First-principles data

rVV10 run on B19 VPt finished: mean atomic volume = 15 Å³/atom [lab value: VPt (P4/mmm): volume 14.08 Å³/atom (diffraction)]
TM run on Sc₃In₂GaN₆ (space group #156) finished: calculated direct band gap = 1.242 eV